When Pb$_2$SnSe$_2$Te (#71) is calculated with HSE06, the volume is 30.3 Å³ per atom.
We ran GFN1-xTB (tight binding) on ordered In$_{0.5}$Al$_{0.5}$P (#122) (-1.5% isotropic strain within the (001) plane) and found that its volume is 23.4 Å³ per atom.
When BaAgBi (P-6m2) is calculated with LDA, the density of states within about 0.2 eV of the Fermi level is 0.248 states/eV per atom and the mean Fermi velocity is 2.568 10⁵ m/s.
We ran PET-OMAD-S+D3(BJ) (machine-learned potential) on Cs$_2$RbRhCl$_6$ (#225) ([110]–[001] shear strain: +4.5%) and found that its energy relative to the unstrained cell is 0.740 meV/atom and its shear stress is 0.203 GPa.
When TiRu2RhAl2 (Cmmm) (-1.2% uniaxial strain along [010]) is calculated with HSE06, the theoretical band gap is 0.00 eV.
When Mo$_2$Si (#140) ([100]–[001] shear strain: +3.6%) is calculated with PET-OMAD-S (machine-learned potential) (remark: without LO-TO splitting), the highest zone-center phonon frequency is 480 cm⁻¹.
We ran r2SCAN on Fe$_2$CoGe (#123) (-0.5% isotropic strain within the (100) plane) and found that its net magnetic moment is 1.82 μB per atom. Experiment gives unstrained Fe2CoGe (F-43m) a saturation moment per atom of 1.35 μB (polycrystal, 5 K, SQUID magnetometry at 5 T).
When Au$_3$NbSe$_2$Te$_2$ (#35) (in the Ag$_3$NbSe$_2$Te$_2$ lattice) is calculated with HSE06, the theoretical smallest direct gap is 1.957 eV.
When BiPTe$_2$S (#10) is calculated with HSE06+D3(BJ), the theoretical band gap is 0.23 eV.
When CsRbGeBr$_2$Cl$_2$ (#107) is calculated with HLE17, the hole mass (harmonic mean over directions) is 0.273 m_e.
When LaRhNiGa$_2$ (#119) is calculated with rSCAN, the density of states within about 0.2 eV of the Fermi level is 0.677 states/eV per atom.
When In$_4$Al$_3$NP$_6$ (#160) is calculated with HSE06, the mean electron effective mass is 0.18 electron masses.
We ran r2SCAN+D3(BJ) on Ca4 Mg4 S1 Se1 Te6 (Pm) and found that its hole mass (harmonic mean over directions) is 0.440 m_e.
We ran PBEsol on PdAuZn (I4mm) and found that its elastic Debye temperature is 212.6 K.
When KNaCdS$_2$ (#13) is calculated with r2SCAN (remark: doubtful), the hole mass (harmonic mean over directions) is 2.502 m_e.
When Sc$_2$AsO (#166) is calculated with TM, the density of states within about 0.2 eV of the Fermi level is 0.430 states/eV per atom and the mean Fermi velocity is 4.362 10⁵ m/s.
When Ta3Nb4 (I4/mmm) (-2.4% biaxial strain in the (001) plane) is calculated with HISS+SOC, the volume is 17.6 Å³ per atom.
When Ca$_2$ZnO$_3$ (#12) is calculated with r2SCAN (remark: without LO-TO splitting), the highest zone-center phonon frequency is 518 cm⁻¹.
We ran PBEsol on Au$_3$PS$_4$ (#31) (remark: doubtful: it relaxed to a cell whose proportions differ from the given one's by over 8%; without LO-TO splitting) and found that its highest zone-center phonon frequency is 534 cm⁻¹.
When Na$_2$MoO$_2$Te$_2$ (#15) is calculated with HSE06, the formation energy is -1.21 eV per atom.
When CaLaNi$_2$Si$_4$ (#38) (+1% isotropic strain within the (100) plane) is calculated with HSE06, the density of states within about 0.2 eV of the Fermi level is 0.314 states/eV per atom, the energy relative to the unstrained cell is 2.305 meV/atom and the mean in-plane stress, positive in tension is 2.049 GPa.
We ran PBEsol on Mg$_4$Sn$_3$GeP$_8$ (#1) and found that its bulk modulus is 62 GPa.
We ran PBEsol+D3(BJ) on Rb$_2$SeF$_4$Br$_2$ (#139) (remark: doubtful: it includes the strain energy of another functional's geometry) and found that its formation energy is -1.95 eV per atom.
We ran PBEsol on RbGeAs (#156) and found that its shear modulus (Hill average) is 19.18 GPa, its Young's modulus (Hill average) is 48.29 GPa, its elastic constant C11 is 69.12 GPa, its elastic constant C12 is 19.16 GPa and its elastic constant C13 is 19.79 GPa.